DFT results

| compound | symmetry | system | method | volume [Å³ per atom] | measured |
|---|---|---|---|---|---|
| zinc-blende gallium phosphide | F4̄3m | 0.5 GPa | PET-MAD-S 1.6 (machine-learned potential) | 20.1 | GaP (F-43m) at ambient pressure: volume = 20.24 Å³/atom (diffraction) |